Simulation summary

Q: What does r2SCAN+rVV10 give for AlMgSbTe (space group Pca21, no. 29)?
A: The cell volume per atom is 31.2 A^3/atom.

Q: What does DFT-r2SCAN give for Be2Y2CaSi2O10 (space group P21/c, no. 14)?
A: The cell volume per atom is 10.8 A^3/atom.

Task: estimate the DFT-HSE06 result for trirutile-type Ta2NiO6.
Answer: cell volume per atom 11.3 A^3/atom
As measured, Ta2NiO6 (P42/mnm) has a volume of 11.33 Å³/atom (diffraction).

Q: What does DFT-r2SCAN give for Th2N2Te (space group P42/nmc, no. 137)?
A: The cell volume per atom is 25.8 A^3/atom.
When Th2N2Te (I4/mmm) is measured, the volume is 21.81 Å³/atom (diffraction).

Q: What does DFT-r2SCAN give for GaCo3B (space group Pm-3m, no. 221)?
A: The cell volume per atom is 10.6 A^3/atom.

Task: estimate the DFT-r2SCAN result for Ta2SrO6 (space group P4/mmm, no. 123).
Answer: cell volume per atom 13.7 A^3/atom
In the lab, Ta2SrO6 (Pnma) shows a volume of 13.12 Å³/atom (diffraction).

Q: What does DFT-r2SCAN give for Sc2SrS4 (space group Cmcm, no. 63)?
A: The cell volume per atom is 21.7 A^3/atom.
Experiment gives Sc2SrS4 (Pnma) a volume of 21.44 Å³/atom (diffraction).

Q: What does DFT-r2SCAN give for CoGe (space group Pnma, no. 62) (spin-restricted)?
A: The cell volume per atom is 12.8 A^3/atom.

Task: estimate the DFT-r2SCAN result for Hg2InNbO6 (space group R-3).
Answer: cell volume per atom 12.8 A^3/atom

Q: What does DFT-r2SCAN give for Li10Be3O8 (space group P2/c)?
A: The cell volume per atom is 8.4 A^3/atom.

Q: What does DFT-HSE06 give for Y2AlBN4 (space group I-4)?
A: The cell volume per atom is 11.1 A^3/atom.

Task: estimate the r2SCAN+rVV10 result for InSb2Se3S3 (space group Cm, no. 8).
Answer: cell volume per atom 24.8 A^3/atom

Task: estimate the DFT-r2SCAN result for Al2Si2O7 (space group P21/c, no. 14).
Answer: cell volume per atom 9.4 A^3/atom

Q: What does DFT-r2SCAN give for Mg3YN3 (space group P-31m, no. 162)?
A: The cell volume per atom is 13.4 A^3/atom.

Q: What does DFT-HSE06 give for MnGaO3 (space group Ibca)?
A: The cell volume per atom is 10.2 A^3/atom.

Q: What does r2SCAN+rVV10 give for Ni3CaSr (space group P-3m1, no. 164)?
A: The cell volume per atom is 23.2 A^3/atom.